DFT results

crystal  space group  method  volume per atom [Å3/atom]  lab value
double perovskite Cs2NaFeCl6  Fm-3m  PBE+U  29  volume 27.64 Å³/atom (300 K, diffraction)